First-principles data

HHgOF [Pmn2$_1$], constrained to the HCdOF lattice by DFT-HSE06 => mean distance to the nearest neighbour 1.458 Å, mean distance from the Hg site to its 6 nearest neighbours 2.325 Å
TiFePd$_2$ [I4/mmm] by r2SCAN-L => net magnetic moment 0.6 μB/atom
YRu2AsP [I4mm] by DFT-PBEsol => density 8.149 g/cm³, mean distance to the nearest neighbour 2.492 Å, lattice constant a 4.065 Å, lattice constant c 9.790 Å, mean distance from the Y site to its 22 nearest neighbours 3.367 Å
LaNi2Al2 [P4/nmm] by DFT-PBEsol => formation energy -0.5 eV/atom
AlSbSe [P21/m], on the lattice of AlAsSe by M11-L => mean electron effective mass 0.64 m_e
TiTa2VS8 [P2/m], on the lattice of HfTa2VS8 by HSE03 => net magnetic moment 0.1 μB/atom
LaRuCoSi$_2$ [I-4m2] by DFT-r2SCAN => bulk modulus 124 GPa
Na$_3$BiAs$_6$Se$_{12}$ [P-3] by r2SCAN+rVV10 (remark: doubtful: it includes the strain energy of another functional's geometry) => formation energy -0.4 eV/atom
W$_2$TiTe$_6$ [P-6m2] by DFT (LDA) (remark: doubtful: it includes the strain energy of another functional's geometry) => formation energy -0.2 eV/atom
Ni$_5$PtSi$_3$ [Amm2] by DFT-PBEsol (remark: doubtful: it relaxed to a cell whose proportions differ from the given one's by over 8%) => density of states within about 0.2 eV of the Fermi level 0.270 states/eV per atom
Y$_2$Mn$_2$Ga$_2$B [C2/m], biaxial ε$_∥$ = -1%, (100) plane by HISS (remark: doubtful: it relaxed to a cell whose proportions differ from the given one's by over 8%) => calculated band gap 0.0 eV
FeAg2Cu3Sn6 [P3m1] by rSCAN (remark: doubtful: it includes the strain energy of another functional's geometry) => formation energy 0.1 eV/atom
ordered Cd$_{0.2}$Zn$_{0.8}$Se$_{0.2}$Te$_{0.8}$ [Imm2] by SG4 => calculated band gap 1.0 eV
CrPt5 [Cmmm] by DFT-PBEsol => density of states within about 0.2 eV of the Fermi level 1.357 states/eV per atom, spin polarisation near the Fermi level 39.69 %, largest spin moment on one atom 2.436 μB, orbital moment of the most magnetic element 0.171 μB
wurtzite CdS [P6$_3$mc], wurtzite input cell by WC (remark: doubtful: it includes the strain energy of another functional's geometry) => energy relative to the P3m1 structure -2.04 meV/atom
Fe5RuPd4 [Cmmm], -3% biaxial strain in the (100) plane, other dimensions held by DFT-r2SCAN => density of states within about 0.2 eV of the Fermi level 0.771 states/eV per atom, spin polarisation near the Fermi level -17.28 %, largest spin moment on one atom 3.080 μB
PbFCl-type BaFI by WC => volume 27 Å³/atom; vs measured: volume = 28.74 Å³/atom (diffraction)
PbGaBO$_4$ [Pnma] by revTPSS => hole mass (harmonic mean over directions) 3.003 m_e
ordered Ta$_{2.5}$Nb$_{0.5}$Si$_2$ [P4/m] by DFT-HSE06 => density of states within about 0.2 eV of the Fermi level 0.430 states/eV per atom
Ir$_2$PtMn [Pmmm] by DFT-PBEsol => net magnetic moment 0.0 μB/atom
Li5RuO4 [C2/m] by DFT-PBEsol => formation energy -1.7 eV/atom
ordered MnIr$_2$Ga$_{0.5}$Al$_{0.5}$ [P4/mmm] by rVV10 => net magnetic moment 1.0 μB/atom
MoFe4Au [F-43m] by MACE-MPA-0 (machine-learned potential) => longitudinal speed of sound in a polycrystal 5.316 km/s, transverse speed of sound in a polycrystal 2.913 km/s, elastic Debye temperature 413.6 K
TiIrCoAl [F-43m] by DFT (LDA) => density of states within about 0.2 eV of the Fermi level 0.589 states/eV per atom, mean Fermi velocity 2.797 10⁵ m/s, spin polarisation near the Fermi level 15.83 %, largest spin moment on one atom 0.739 μB